Calculated properties

Calculations on Ir2CeSi2 [P4/nmm, No. 129] with r²SCAN yield an enthalpy of formation of -1.1 eV/atom.
With r²SCAN, we obtain for GaReGe [I4mm, No. 107] an enthalpy of formation of 0.0 eV/atom.
Calculations on AgBeP [F-43m] with r2SCAN+rVV10 yield an enthalpy of formation of 0.1 eV/atom.
With GGA-PBE, we obtain for TaBa2O3N [P4/nmm, No. 129] an enthalpy of formation of -2.4 eV/atom.
Calculations on Sn2Co3MnTi [R-3m, No. 166] with r²SCAN yield an enthalpy of formation of -0.2 eV/atom.
Calculations on MnNiSe2 [R3m, No. 160] with r²SCAN yield an enthalpy of formation of -0.5 eV/atom.
With r2SCAN+rVV10, we obtain for TcOCl2·2H2O [C2/m, No. 12] an enthalpy of formation of -1.1 eV/atom.
Calculations on AgBaGe3 [I4mm, No. 107] with r²SCAN yield an enthalpy of formation of -0.3 eV/atom.
With GGA-PBE, we obtain for CuNi6B3 [P6_3mc, No. 186] an enthalpy of formation of -0.2 eV/atom.
Calculations on Sn3In4O12 [P-1, No. 2] with r²SCAN yield an enthalpy of formation of -1.8 eV/atom.
With HSE, we obtain for hexagonal La2O3 an enthalpy of formation of -3.5 eV/atom. Experiment gives it a formation enthalpy of -1793 kJ/mol (298 K, combustion calorimetry).
With GGA-PBE, we obtain for NiGeP2 [Immm, No. 71] an enthalpy of formation of -0.2 eV/atom.